| Formula | Space group | Case | Theory | Volume [Å³ per atom] | observed |
|---|---|---|---|---|---|
| cubic KTaO$_{3}$ | Pm$\bar{3}$m | ε$_{biax}$ = -3.6% in the (001) plane | GGA-PBEsol | 12.0 | unstrained KTaO3 (Pm-3m): volume = 12.69 Å³/atom (298 K, diffraction) |